In5Cl9 (R-3c), +1.2% biaxial strain in the (0001) plane; HSE06; calculated Eg: 3.65 eV
GeAsSe, two-dimensional crystal, uniaxially strained in-plane by -1%, normal to a shortest lattice vector; HSE06@PBE; calculated Eg: 2.57 eV
Cd₃SSe₂ (No. 44); PBE+D3(BJ); calculated Eg: 0.70 eV
In₄B₃P₇ (No. 8); HSE06 (remark: doubtful: the step to a band edge, which was taken from another method's bands, may not hold here); calculated Eg: 0.86 eV
SnZn4S3Se2 (R3m); HSE06; calculated Eg: 0.65 eV
cassiterite (SnO₂); HSE06@PBE; calculated Eg: 2.72 eV [experiment: band gap 3.6 eV (tetragonal)]
Pd₃RuGe₂Si₂ (No. 6); AM05; calculated Eg: 0.00 eV
ordered HgSe₀.₂Te₀.₈ (No. 160), in the unit cell of Cd₅SeTe₄; r2SCAN; calculated Eg: 0.00 eV
ZrNb₂ (No. 227), in the unit cell of ZrV₂; PBEsol; calculated Eg: 0.00 eV
RhNi₃Al₄ (No. 123); optB88-vdW; calculated Eg: 0.00 eV
Rb₂CdSe₂O₆ (No. 166); HSE06@PBE; calculated Eg: 5.74 eV [experiment: band gap 4.75 eV (powder, UV-vis diffuse reflectance)]
Ti4AlN3 (P63/mmc), +1% biaxial strain in the (0001) plane; PW91; calculated Eg: 0.00 eV [experiment: unstrained Ti4AlN3 (P63/mmc): band gap 0 eV (a metal, no gap)]
LaYTi₂O₆ (No. 123), at a pressure of 1.5 GPa; r2SCAN; calculated Eg: 0.00 eV
ScLaTiAlO6 (R3); LDA; calculated Eg: 0.00 eV
Au₃In₂ (No. 164), +1% [112̄0] uniaxial strain; PBE; calculated Eg: 0.00 eV
Fe₃PtNi₂ (No. 12), biaxially strained by +1% in the (001) plane; PBE; calculated Eg: 0.00 eV